[r2SCAN] Al2TeSe4 (space group I4/m): static εr = 17
[r2SCAN] 2H-GaP, (10-10) biaxial strain, ε = +0.75%: static εr = 11; vs measured: unstrained GaP (cubic, F-43m): static permittivity = 11.1
[r2SCAN] CsNaOsO4 (space group I-4, tetragonal), (100) biaxial strain, ε = -1.5%: static εr = 4
[PBEsol] CaO2 (space group Immm): static εr = 10
[PBEsol] Ga2SiSe (space group I-42d, tetragonal), (100) biaxial strain, ε = -1% (remark: doubtful): static εr = 16
[r2SCAN] tetragonal scheelite BiVO4 (space group I41/a), -2% biaxial strain in the (001) plane: static εr = 54; vs measured: unstrained BiVO4 (C2/c): static permittivity = 68 (polycrystal, microwave measurement at 5 GHz)
[PBEsol] Na4SiCN4 (space group C2/m, monoclinic) (remark: doubtful): static εr = 10
[r2SCAN] KB3S5 (space group P1, triclinic): static εr = 6
[r2SCAN] Li3WO3F3 (space group R3, rhombohedral): static εr = 10
[PBEsol] ordered Zn0.75Cd0.25P2 (space group P1, triclinic): static εr = 11
[r2SCAN] LaInF6 (space group Fm-3m), +2% biaxial strain in the (001) plane: static εr = 6
[r2SCAN] AuAsO2 (space group P2_1/m, monoclinic) (remark: doubtful: this method may have relaxed the cell to another structure than the given one): static εr = 12